Simulation summary

With r²SCAN, we obtain for gamma-Ge3N4 a volume per atom of 9.9 Å³/atom.

With PET-OMAD-S (machine-learned potential), we obtain for K2Li2SeTe (P4mm) (remark: without LO-TO splitting) an ω_max(Γ) of 344 cm-1.

With PET-OMat-S (machine-learned potential), we obtain for rhombohedral Sc2InYN4 (R3m) a G_Hill of 105.0 GPa, an aggregate Young's modulus Y (VRH) of 262.0 GPa, a C11 of 339.4 GPa, a C12 of 104.4 GPa, a C13 of 84.48 GPa and a C33 of 333.6 GPa.

With TASK, we obtain for rhombohedral Na2InBiI6 (R3) a hole conductivity effective mass (directional harmonic mean) of 0.513 m0.

With GGA-PBEsol, we obtain for LiIrTe2 (P-3m1) a wavenumber of the lowest-lying optical phonon at the Brillouin zone centre (negative if imaginary) of 148.5 cm-1.

With r²SCAN, we obtain for tetragonal Y4Au3Li (P4/mmm) ((001)-plane biaxial strain: -1.2%) (remark: without LO-TO splitting) an ω_max(Γ) of 328 cm-1.

With DFT-LDA, we obtain for KTiF2Br2 (P4/mmm) a calculated band gap of 0.00 eV.

With GGA-PBEsol, we obtain for hexagonal Sr3PdAl3Ge2 (P-62m) (lattice fixed to that of Ca3PdAl3Ge2) (remark: doubtful) a near-Fermi-level density of states (DOS, window half-width ≈ 0.2 eV) of 0.395 states/eV per atom.

With GGA-PBEsol, we obtain for tetragonal In2Ga2SbAs3 (P4mm) (remark: doubtful: the cell and its end members may not have kept one structure) an E_mix (ref. InGaSb2 and InGaAs2, both P4/nmm) of 1.828 meV atom⁻¹.

Calculations on monoclinic FrInS2 (C2/c) with MS1 yield an electron band mass of 0.33 m0.

With r²SCAN, we obtain for monoclinic CuHg2InTe4 (Cm) (+3.6% (010) biaxial strain, out-of-plane dimension fixed) a wavenumber of the lowest-lying optical phonon at the Brillouin zone centre (negative if imaginary) of 22.44 cm-1.

With r²SCAN, we obtain for hexagonal La2O3 (P-3m1) (sheared by +3.6% between the [1-100] and [0001] axes) (remark: without LO-TO splitting) an ω_max(Γ) of 444 cm-1. In experiments on unstrained La2O3 (P-3m1), the highest zone-centre phonon is 408 cm⁻¹ (single crystal, Raman spectroscopy).

With r²SCAN, we obtain for hexagonal Zr2Se (P6_3/mmc) a lattice parameter along the a axis of 3.510 Å, a c-axis lattice parameter of 12.34 Å, a density ρ of 6.597 g/cm³ and a mean NN distance of 2.775 Å.

Calculations on zinc-blende GaN (F-43m) (+2% biaxial strain in the (110) plane) with GGA-PBEsol (remark: without LO-TO splitting) yield an ω_max(Γ) of 522 cm-1. In the lab, unstrained GaN (F-43m) shows a highest zone-centre phonon of 552 cm⁻¹.

Calculations on trigonal Sn3Ge8Pb (P3m1) ((11-20)-plane biaxial strain: -0.75%) with MACE-MPA-0 (machine-learned potential) yield a volume per atom of 27.4 Å³/atom.

With HSE, we obtain for monoclinic CaPb2WO6 (C2/m) a calculated direct gap Eg,dir of 3.438 eV.